rhombohedral lanthanum gallate (R-3c) by hybrid DFT (HSE06) → computed band gap Eg 5.49 eV [expt.: LaGaO3 (Pnma): band gap 4.4 eV]
RbIr2Si2 (I4/mmm) by DFT (r2SCAN) → volume 21.8 Å3/atom